Computed values

scheelite LiLuF4 by r2SCAN0 → unit-cell edge length a 5.087 angstrom, cell parameter along the c axis 10.487 angstrom; vs experiment: a = 5.13, c = 10.55 Å
CsGdCdSe3 (Cmcm) by HSE06 → unit-cell edge length a 4.326 angstrom, lattice parameter b 16.211 angstrom, cell parameter along the c axis 11.280 angstrom; vs experiment: a = 4.278, b = 15.832, c = 11.155 Å (153 K, diffraction, on the paper's own axes)
hcp Mg (P63/mmc) by PBE0 → elastic constant C33 76.3 GPa, elastic constant C44 25.9 GPa, elastic constant C66 23.1 GPa; vs experiment: C33 61.6 GPa (hcp, single crystal, 300 K), C44 16.4 GPa (single crystal, 298 K), C66 16.8 GPa ((C11-C12)/2 from experimental constants quoted from the AIP Handbook)
Cl3 Re1 (R-3m) by r2SCAN+D4 → unit-cell edge length a 10.235 angstrom, cell parameter along the c axis 20.692 angstrom; vs experiment: a = 10.27, c = 20.37 Å
Se1 Zn1 by vdW-DF-cx → K0 62 GPa; vs experiment: bulk modulus 62 GPa (zincblende, ultrasonic)
Eu1 Ge1 K1 S4 (P21) by vdW-DF2 (remark: without LO-TO splitting) → highest Γ-point phonon frequency 355 cm⁻¹
spinel HgCr2Se4 by r2SCAN+D3 (remark: D3 may have made this false) → local spin moment on Cr 2.93 μ_B; vs experiment: ordered moment 3 μB (for Cr, 2 K, saturation magnetization per Cr ion)
B2 LuIr (Pm-3m) by r²SCAN → unit-cell edge length a 3.335 angstrom; vs experiment: a = 3.33 Å (CsCl type)